compound  symmetry  case  theory  result  lab value
Fe2CoNiPd4P4  I-42m, No. 121  shear strain of +4.5% between the [100] and [001] directions  DFT (r2SCAN)  lowest zone-centre optic mode frequency (negative when imaginary) 60.00 cm^-1  -
Rb2CdF2I2  I4/mmm, No. 139  biaxial ε∥ = -0.5%, (001) plane  HSE06+BSE  Eb^exc of the direct-exciton ground state 0.679 eV; first bright exciton energy EX 3.015 eV; refractive index n at 589 nm with electron-hole interaction 1.986  -
TlBiF4  P4/mmm, No. 123  -  DFT (LDA)  volume 16.7 Å3/atom  -
CeIrPt  Imma, No. 74  -  DFT (PBEsol)  volume 18.1 Å3/atom  -
NiFeS2  P-4m2, No. 115  -  r²SCAN+rVV10  total magnetic moment per atom 0.22 μB per atom  -
SrMg2Cu2  Fmmm, No. 69  -  DFT (PBEsol)  theoretical energy band gap 0.00 eV  -
PrMnSi  P4/nmm  on the lattice of PrRhSi  DFT (PBEsol)  nearest-neighbor distance averaged over all atoms 2.583 Å; average distance from the Mn site to its 4 nearest neighbors 2.373 Å  -
EuPo (europium polonide)  Fm-3m, No. 225  -  DFT (r2SCAN)  electronic density of states near the Fermi level (within about 0.4 eV) 2.630 states/eV per atom; spin polarization near the Fermi level 99.75 %; maximum site-projected spin moment 6.972 μB  -
Ag3PS4 (silver tetrathiophosphate)  Pmn21, No. 31  -  DFT (r2SCAN)  theoretical energy band gap 1.52 eV  band gap = 2.43 eV (powder, diffuse reflectance)
MgCu2Se2  P-3m1, No. 164  -  HISS+SOC  theoretical lowest direct bandgap 2.055 eV; hole conductivity effective mass (directional harmonic mean) 0.706 m₀  -
AlPd3  R-3m  -  PBEsol+SOC  theoretical energy band gap 0.00 eV  -
CIN  R3m, No. 160  3 GPa  r²SCAN+D3(BJ)  volume 21.0 Å3/atom  -
InHf4N4  I4/m, No. 87  -  optB88-vdW  volume 14.3 Å3/atom  -
In2Ga2BAs5  I-4m2, No. 119  +4.5% axial strain in the [110] direction  DFT (r2SCAN)  lowest zone-centre optic mode frequency (negative when imaginary) 45.61 cm^-1  -
BaMgSeS  Pmm2, No. 25  -  vdW-DF3-opt1  volume 26.6 Å3/atom  -
SrCdSn  P63mc, No. 186  -  WC  electronic density of states near the Fermi level (within about 0.2 eV) 0.104 states/eV per atom  -
Co3NiMn4  Im-3m, No. 229  -  PET-OMat-S (machine-learned potential)  formation energy from the elements -0.06 eV/atom  -
BaZnH2O2At2  Cm  -  DFT (LDA)  hole conductivity effective mass (directional harmonic mean) 0.888 m₀  -
Cd6HfO8  Fm-3m, No. 225  -  OFR2  formation energy from the elements -1.59 eV/atom  -
BiAuF6  Fm-3m, No. 225  -  MACE-MPA-0 (machine-learned potential)  volume 21.2 Å3/atom  -
Sr2ZnSeO6  Fm-3m, No. 225  -  sX-LDA  hole conductivity effective mass (directional harmonic mean) 1.122 m₀  -
Mg4AuGa  I422, No. 97  -  DFT (r2SCAN)  theoretical density 5.037 g cm⁻³; nearest-neighbor distance averaged over all atoms 2.791 Å; a-axis length 6.640 Å; unit-cell parameter c 5.442 Å; average distance from the Au site to its 10 nearest neighbors 2.805 Å  -
In3GaTe2Se2  R3m, No. 160  shear strain of +1.5% between the [1-100] and [11-20] directions  r²SCAN+rVV10  E_strain 0.500 meV per atom; shear stress σs 0.343 GPa  -
Ca4Se3Te  I4/mmm  -  PET-MAD-S 1.6 (machine-learned potential)  bulk modulus 48 GPa  -